cubic barium lutetium selenide BaLu2Se4 (Fd-3m, no. 227) by HSE06 => atomic volume 32.9 Å^3/atom [expt.: BaLu2Se4 (Pnma): volume = 27.54 Å³/atom (293 K, diffraction)]
hexagonal lanthanum lithium zinc silicide La2LiZnSi2 (P-6m2, no. 187) by r²SCAN => atomic volume 22.7 Å^3/atom
hexagonal lanthanum indium oxide LaInO3 (P6_3/mmc, no. 194), ε_biax = +2.4% in the (0001) plane by HSE06 => atomic volume 15.9 Å^3/atom [expt.: unstrained LaInO3 (Pnma): volume = 13.97 Å³/atom (295 K, diffraction)]
tetragonal ordered Mg0.4Zn0.6Se (I4/mmm, no. 139) by PBEsol => atomic volume 19.1 Å^3/atom
Cu7Al (Fm-3m) by PET-OMat-S (machine-learned potential) => atomic volume 12.1 Å^3/atom
tetragonal indium bismuth antimonide In2BiSb (P-4m2, no. 115) by LDA => atomic volume 34.8 Å^3/atom
tetragonal rubidium cadmium arsenide RbCdAs (P4/nmm, no. 129) by SevenNet-0 (machine-learned potential) => atomic volume 31.4 Å^3/atom
tetragonal Zr2PdAu3 intermetallic (P4mm, no. 99) by optB88-vdW => atomic volume 18.5 Å^3/atom
Ga3N2As (P3m1), +2% biaxial strain in the (10-10) plane by PET-MAD-S 1.6 (machine-learned potential) => atomic volume 14.9 Å^3/atom
tetragonal copper cadmium gallium sulfide CuCd2GaS4 (I-4, no. 82) by OFR2 => atomic volume 21.4 Å^3/atom
tetragonal strontium gallium thallium sulfide SrGaTlS4 (P4/nbm, no. 125) by HSE06 => atomic volume 25.2 Å^3/atom
trigonal Ti2V intermetallic (P-3m1, no. 164) by rev-vdW-DF2 => atomic volume 15.5 Å^3/atom
orthorhombic sodium scandium hydride NaScH4 (Cmcm, no. 63) by LDA (remark: doubtful: it relaxed to a cell whose proportions differ from the given one's by over 8%) => atomic volume 10.3 Å^3/atom
tetragonal indium gallium phosphide InGa2P3 (I-4m2, no. 119), pressurized to 4 GPa by PBEsol => atomic volume 20.8 Å^3/atom
orthorhombic Ni2CuAl intermetallic (Fmmm, no. 69) by SevenNet-0 (machine-learned potential) => atomic volume 11.5 Å^3/atom
Pb2Sn2SeTe3 (R3m), +1% biaxial strain in the (0001) plane by HSE06 => atomic volume 32.3 Å^3/atom